First-principles data

Within GGA-PBE, orthorhombic LaRe2Si2 (Imma, orthorhombic) is found to have a volume of 18.6 Å³/atom. In experiments on it, the volume is 18.08 Å³/atom (diffraction). monoclinic Li2(HF)2(HF2)2·H2O (C2, monoclinic) was studied in r2SCAN+rVV10, where its volume equals 10.0 Å³/atom. Within r2SCAN0, trigonal sodium yttrium fluoride (P3, trigonal) is found to have a volume of 11.8 Å³/atom. Within GGA-PBE, Heusler GeMnRh2 is found to have a volume of 14.0 Å³/atom. monoclinic silica (P21/c, monoclinic) was studied in GGA-PBE, where its volume equals 7.9 Å³/atom. As measured, SiO2 (P3121) has a volume of 12.58 Å³/atom (diffraction). Within r²SCAN, orthorhombic BeFeSi (Fdd2, orthorhombic) is found to have a volume of 9.6 Å³/atom. Within r2SCAN+U, orthorhombic NbO4Sb (Pnc2, orthorhombic) is found to have a volume of 13.5 Å³/atom. As measured, NbO4Sb (Pna21) has a volume of 13.47 Å³/atom (diffraction). Within r²SCAN, orthorhombic K2LiNaO2 (Ibam, orthorhombic) is found to have a volume of 14.6 Å³/atom. monoclinic Co2Si2TiW (P21/m, monoclinic) (no spin) was studied in r²SCAN, where its volume equals 12.5 Å³/atom. 3R-molybdenum sulfide selenide was studied in r2SCAN+D4, where its volume equals 19.3 Å³/atom. Within r2SCAN+rVV10, monoclinic Ag2Ba2PdS4 (C2/m, monoclinic) is found to have a volume of 28.5 Å³/atom. Within r²SCAN, CdP2O6 (P212121) is found to have a volume of 13.0 Å³/atom. In the lab, CdP2O6 (C2/c) shows a volume of 13.41 Å³/atom (296 K, diffraction). rhombohedral CeHN (R-3m, rhombohedral) was studied in r²SCAN, where its volume equals 13.8 Å³/atom. NH4PCl4 (P-1) was studied in r2SCAN+D4, where its volume equals 16.9 Å³/atom. SiCl3F (Pnma) was studied in r2SCAN+D4, where its volume equals 26.9 Å³/atom. Within r2SCANh, ilmenite-type MgSnO3 (R-3) is found to have a volume of 11.2 Å³/atom.